We ran optB88-vdW on gallium fluoride (GaF3) in R-3c and found that its C13 is 52.96 GPa, its C33 is 148.2 GPa, its C44 is 70.71 GPa, its Poisson's ratio (Voigt–Reuss–Hill average) is 0.195, its polycrystalline longitudinal sound velocity is 5.235 km/s and its S-wave velocity of the polycrystalline material is 3.222 km/s. We ran DFT-PBEsol on Ba3ZrTi2O9 in P4mm (+2.4% uniaxial strain along [100]) and found that its average electron effective mass is 0.65 m_0. We ran DFT-PBEsol on Ti6CN5 in C2/m (biaxially strained by +3% in the (001) plane, cell otherwise fixed) and found that its calculated VBM–CBM gap is 0.00 eV. We ran DFT-PBE on ZrSiS in P4/nmm (-0.5% biaxial strain in the (001) plane) and found that its calculated VBM–CBM gap is 0.00 eV. When unstrained ZrSiS (tetragonal layered, P4/nmm) is measured, the band gap is 0 eV (metallic, no gap). We ran PBEsol+D3(BJ) on cuprous oxide (Cu2O) in Pn-3m (-1.2% isotropic strain within the (001) plane) and found that its calculated VBM–CBM gap is 0.53 eV. Experiment gives unstrained Cu2O (Pn-3m) a band gap of 2.2 eV (0 K). We ran DFT-r2SCAN on V2TiHfO8 in Cmm2 and found that its net spin moment is 0.17 μ_B/atom. We ran DFT-PBE on Sn2Mg2STe3 in Pmmm and found that its DOS near E_F (about ±0.2 eV) is 0.102 states/eV per atom. When BiMnCs in P4/nmm (with the lattice vectors of RbMnBi) is calculated with DFT-r2SCAN, the mean NN distance is 3.168 angstrom and the average distance from the Cs site to its 8 nearest neighbors is 3.853 angstrom. We ran PET-MAD-S 1.6+D3(BJ) (machine-learned potential) on Mg2ZnO3 in C2/m (-3% biaxial strain in the (001) plane) and found that its strain energy per atom is 20.40 meV/atom and its average of the two in-plane principal stresses (tension taken as positive) is -12.32 GPa. When orthorhombic tridymite (silica) in C222_1 is calculated with PBE0, the calculated VBM–CBM gap is 7.99 eV. Experiment gives SiO2 (quartz, P3121) a band gap of 9.0 eV (approximate). We ran DFT-PBE on MoW2Nb3 in P3m1 ([11-20] axis strained uniaxially by +1.6%) and found that its DOS near E_F (about ±0.2 eV) is 0.661 states/eV per atom, its strain energy per atom is 2.496 meV/atom and its uniaxial stress (tension positive) is 2.911 GPa. When WZ aluminum arsenide is calculated with DFT-PBEsol, the C33 is 147.1 GPa, the C44 is 31.06 GPa, the Poisson's ratio (Voigt–Reuss–Hill average) is 0.276, the Vickers hardness (empirical model) is 5.757 GPa, the polycrystalline longitudinal sound velocity is 5.763 km/s and the S-wave velocity of the polycrystalline material is 3.208 km/s. Experiment gives AlAs (F-43m) a Knoop hardness of 490 kgf/mm² and a longitudinal speed of sound of 5.7 km/s (approximate, derived from GaAs/AlAs superlattice line frequencies with elastic model, along growth axis, Raman folded acoustic phonons). Experiment gives AlAs (zincblende, F-43m) a Poisson's ratio of 0.26. When NbMoN2 in P-3m1 is calculated with DFT-PBEsol, the lowest zone-centre optic mode frequency (negative when imaginary) is 198.1 cm^-1. When VNbSiN in R3m is calculated with rSCAN, the calculated VBM–CBM gap is 0.00 eV. We ran PET-OMat-S (machine-learned potential) on Al3GaAs3Sb in R3m and found that its average volume per atom is 25.2 Å³/atom. We ran PET-OMat-S (machine-learned potential) on lanthanum arsenide (LaAs) in Fm-3m (with the lattice vectors of LaSb) and found that its incompressibility is 29 GPa. When NiCo5Fe6 in Pmmm is calculated with MACE-MPA-0 (machine-learned potential), the formation energy from the elements is -0.04 eV/atom. When AlIn3N4 in Pm ([100] axis strained uniaxially by -1%) is calculated with GFN1-xTB (tight binding), the strain energy per atom is 0.567 meV/atom and the uniaxial stress (tension positive) is -1.096 GPa. When β-Zr2N2S (at a pressure of 1.5 GPa) is calculated with DFT-PBEsol, the average volume per atom is 14.1 Å³/atom. In experiments on Zr2N2S (P63/mmc) at ambient pressure, the volume is 14.47 Å³/atom (diffraction). When Pt2NCl in P4_2 is calculated with SevenNet-l3i5 (machine-learned potential) (remark: without LO-TO splitting), the highest Γ-point phonon frequency is 948 cm^-1. We ran MACE-MPA-0 (machine-learned potential) on arsenic pentoxide (As2O5) in Fdd2 (+1.2% isotropic strain within the (100) plane) and found that its average volume per atom is 17.1 Å³/atom. In experiments on unstrained As2O5 (P212121), the volume is 12.07 Å³/atom (diffraction). We ran revPBE+D3(BJ) on Sr3MgHF7 in Amm2 and found that its calculated minimum direct energy gap is 4.950 eV. We ran DFT-PBEsol on L12 Pt3Fe in Pm-3m (remark: not the ground state) and found that its net spin moment is 1.08 μ_B/atom. In the lab, Pt3Fe (disordered fcc, Fm-3m) shows a saturation moment per atom of 1 μB (disordered by cold working, low temperature). When Ti in Im-3m is calculated with vdW-DF-cx, the calculated VBM–CBM gap is 0.00 eV. In experiments on it, the band gap is 0 eV (β (bcc), metallic, no gap). We ran DFT-r2SCAN on GeSi5 in Imm2 and found that its average volume per atom is 20.5 Å³/atom. When rutile germanium dioxide ([100] axis strained uniaxially by +0.8%) is calculated with PET-MAD-S 1.6 (machine-learned potential), the strain energy per atom is 0.425 meV/atom and the uniaxial stress (tension positive) is 1.779 GPa. When TiZrBa2O6 in Pmm2 is calculated with DFT-PBEsol (remark: without LO-TO splitting), the highest Γ-point phonon frequency is 707 cm^-1. When TiSi3O8 in C2 is calculated with DFT-PBE, the calculated minimum direct energy gap is 4.596 eV. We ran PBE0 on 2H delafossite copper aluminum oxide (-1.2% isotropic strain within the (0001) plane) and found that its calculated VBM–CBM gap is 4.30 eV. We ran MACE-MPA-0 (machine-learned potential) on TiGeO4 in Cmmm (remark: without LO-TO splitting) and found that its highest Γ-point phonon frequency is 773 cm^-1. We ran vdW-DF-cx on bismuth monoiodide (BiI) in F-43m (remark: doubtful: it includes the strain energy of another functional's geometry) and found that its formation energy from the elements is 0.42 eV/atom. In experiments on BiI (C2/m), the formation enthalpy is -13.33 kcal/mol (298 K). When NbHf2Sc in Pmm2 (-3% isotropic strain within the (001) plane) is calculated with MS2, the calculated VBM–CBM gap is 0.00 eV.